Simulation summary

The (101) surface of chalcopyrite AgGaS2 [I-42d] was studied in PBEsol, where its surface energy equals 0.5 J/m2.
Within r2SCAN, RbCaH3 [Pm-3m] is found to have a volume of 18 Å³/atom. Experimentally, it has a volume of 18.80 Å³/atom (diffraction).
Within HSE06 with spin-orbit coupling where it matters, at 300 K, ScVO4 [Cmcm] is found to have a density-of-states mass of the electrons in HSE06 of 1.19 mₑ.
Within r2SCAN, AlCd2AgS4 [#121] is found to have a density of 4.35 g/cm³, an energy above competing phases of 0 meV/atom and a cohesive energy of 3.41 eV/atom.
columbite-type magnesium niobate was studied in HSEsol, where its energy of formation equals -2.9 eV/atom. Experimentally, it has a formation enthalpy of -2576 kJ/mol (powder, DSC heat of reaction of MgO with Nb2O5).
CdBaGeTe4 (110) [#40] was studied in r²SCAN+rVV10, where its ionization energy equals 5.4 eV.
Within r²SCAN+rVV10, BiGdBr6 [#5] (remark: the magnetic order is undecided) is found to have a largest atomic moment of 6.97 μB, a magnetisation of 0.29 T and a lead of parallel spins over the best other order of 0.0 meV per magnetic atom.
Sn3Li4S8 (01-12) [#166] was studied in r2SCAN, where its surface energy equals 0.4 J/m2.
Within r2SCAN, interstitial He in Zr6O2N [#58] is found to have a binding energy of one added He atom of -2.47 eV, a volume that one added He atom takes up of 4.8 Å³ and a change of the cell's net moment with one He atom added of 0.00 μB.
V2InO6 [#12] was studied in r2SCAN, where its density equals 5.05 g/cm³ and its cohesive energy equals 5.56 eV/atom.
Within r²SCANh, GeSi26C27 [F-43m] is found to have a net moment of 0.0 μB/atom.
Within r2SCAN, Au5Cu7 (31-3) [#12] is found to have a work function of 4.9 eV.